First-principles data

| Compound | Space group | Case | Method | Remark | Result | lab value |
|---|---|---|---|---|---|---|
| cubic spinel Ge₂SiN₄ | - | - | DFT (r2SCAN) | - | shear modulus (Hill average) 213.3 GPa; Young's modulus (Hill average) 508.6 GPa; elastic constant C11 472.1 GPa; elastic constant C12 177.1 GPa; elastic constant C44 273.0 GPa | - |
| cesium sodium indium chloride (Cs₂NaInCl₆) | Fm3̄m, #225 | +0.8% biaxial strain in the (001) plane | DFT-PBE | - | mean electron mass 0.44 electron masses | - |
| YSc₄InN₆ | C2/m, #12 | - | DFT-PBEsol | - | lattice constant a 5.585 Å; lattice constant b 9.758 Å; lattice constant c 5.582 Å; density 5.410 g/cm³; mean distance to the nearest neighbour 2.225 Å; β of the conventional cell 109.3 ° | - |
| alpha-caesium tin iodide | - | - | HSE06@PBE | - | calculated smallest direct gap 0.828 eV | - |
| SnGeN₂ | R3m, #160 | - | DFT-PBEsol | - | hole mass (harmonic mean over directions) 0.861 m_e | - |
| praseodymium(III) nitride (PrN) | Fm3̄m, #225 | +0.5% biaxial strain in the (001) plane | DFT-PBEsol | - | calculated band gap 0.00 eV | unstrained PrN (Fm-3m): smallest direct gap 1.03 eV (optical absorption edge) |
| B2 ScPt | Pm3̄m, #221 | - | DFT-PBEsol | - | bulk modulus 151 GPa | - |
| CaPd₂Si₂ | I4/mmm, #139 | on the lattice of EuPd2Si2 | DFT-PBEsol | - | density of states within about 0.2 eV of the Fermi level 0.518 states/eV per atom | - |
| L10 titanium monoaluminide | - | -2.4% biaxial strain in the (100) plane | DFT (LDA) | - | calculated band gap 0.00 eV | unstrained TiAl (phase not stated): band gap 0 eV (metallic, no gap) |
| Al₃GaO₆ | Cm, #8 | -1.5% biaxial strain in the (010) plane | DFT (LDA) | - | mean electron mass 0.36 electron masses | - |
| RuNiCu | I4mm, #107 | - | DFT-PBE | - | volume 12.5 Å³ per atom | - |
| NbRu | R-3m | - | PET-MAD-S 1.6 (machine-learned potential) | doubtful: it relaxed to a cell whose proportions differ from the given one's by over 8% | volume 16.1 Å³ per atom | NbRu (P4/mmm): volume 15.88 Å³/atom (diffraction) |
| Pb₂WTeO₈ | I4̄, #82 | - | DFT (r2SCAN) | - | hole mass (harmonic mean over directions) 1.539 m_e | - |
| MgCd₄ZnS₆ | P3m1, #156 | - | DFT-PBEsol | - | energy of formation -0.77 eV per atom | - |
| Sc₄InN₅ | C2/m, #12 | - | r2SCAN+D3(BJ)-ATM | without LO-TO splitting | top optical phonon 615 cm⁻¹ | - |
| barium hexafluorostannate (BaSnF₆) | R3̄, #148 | - | DFT-PBEsol | doubtful: it includes the strain energy of another functional's geometry | energy of formation -3.10 eV per atom | - |
| 27R-SiC | R3m | -1.6% uniaxial strain along [1-100] | EDIP (force field) | - | energy relative to the unstrained cell 3.243 meV/atom; uniaxial stress, positive in tension -6.255 GPa | - |
| BaSrOS | R3m, #160 | - | SevenNet-l3i5+D3(BJ) (machine-learned potential) | - | shear modulus (Hill average) 30.76 GPa; Young's modulus (Hill average) 78.27 GPa; elastic constant C11 89.93 GPa; elastic constant C12 41.72 GPa; elastic constant C13 38.57 GPa; elastic constant C33 97.60 GPa | - |
| Zr₃O | R32, #155 | +0.75% shear strain between [0001] and [1-100] | DFT-PBEsol | - | density of states within about 0.4 eV of the Fermi level 0.637 states/eV per atom; energy relative to the unstrained cell 0.240 meV/atom; shear stress 0.570 GPa | - |
| Sn₃Ge₂Si | Cm, #8 | -3.6% uniaxial strain along [100] | DFT (r2SCAN) | - | density of states within about 0.2 eV of the Fermi level 0.049 states/eV per atom; energy relative to the unstrained cell 13.07 meV/atom; uniaxial stress, positive in tension -4.006 GPa | - |
| Ba2SrTi3O9 | Amm2 | +1.6% biaxial strain in the (001) plane | DFT-PBEsol | doubtful: the result may have an error that comes from the set-up or the analysis | mean electron mass 0.81 electron masses | - |
| Li₃Te₄TaO₁₂ | P1, #1 | -2.25% biaxial strain in the (001) plane, other dimensions held | DFT-PBE | - | mean electron mass 1.34 electron masses | - |
| Y₃AlN₄ | I4/mmm, #139 | Immm order with 50% unlike pairs | WC | doubtful: it includes the strain energy of another functional's geometry | energy of formation -1.74 eV per atom | - |
| InAlN₂ | P3m1, #156 | +1% biaxial strain in the (0001) plane, other dimensions held | DFT-PBEsol | - | hole mass (harmonic mean over directions) 0.390 m_e; energy relative to the unstrained cell 2.891 meV/atom; mean in-plane stress, positive in tension 3.595 GPa | - |
| K₂MoCl₃Br₃ | R3m, #160 | -0.75% uniaxial strain along [0001] | DFT-PBE | - | net moment 0.22 μB per atom | - |
| rock-salt vanadium(IV) carbide | Fm3̄m, #225 | - | revPBE | - | bulk modulus 297 GPa | - |
| NaAlAsI | Fmmm, #69 | +1% biaxial strain in the (010) plane | revPBE+D3 | - | calculated smallest direct gap 1.442 eV | - |
| PdRuSi₂ | P2₁/m, #11 | +2% biaxial strain in the (001) plane, other dimensions held | DFT-PBE | - | mean distance to the nearest neighbour 2.455 Å; shortest distance from Si to its first shell of neighbours 2.433 Å; longest distance from Si to its first shell of neighbours 3.185 Å | - |
| B3 beryllium selenide | - | - | DFT-PBEsol | - | Poisson's ratio (Hill average) 0.225; longitudinal speed of sound in a polycrystal 5.916 km/s; transverse speed of sound in a polycrystal 3.526 km/s; elastic Debye temperature 452.6 K | - |
| Bi₂Sb₂SeTe₅ | - | sheet, +1.5% uniaxial strain along a shortest lattice vector | DFT-PBEsol | - | energy relative to the unstrained cell 1.138 meV/atom; uniaxial stress, positive in tension 0.851 N/m | - |
| Na₆SbBi | P6̄m2, #187 | +2% uniaxial strain along [0001], other dimensions held | DFT (LDA) | - | lowest optical phonon at the zone centre (negative if imaginary) 39.78 cm⁻¹ | - |
| Sn₂OH₂ | C2/m, #12 | - | rev-vdW-DF2 | - | lowest optical phonon at the zone centre (negative if imaginary) 37.20 cm⁻¹ | - |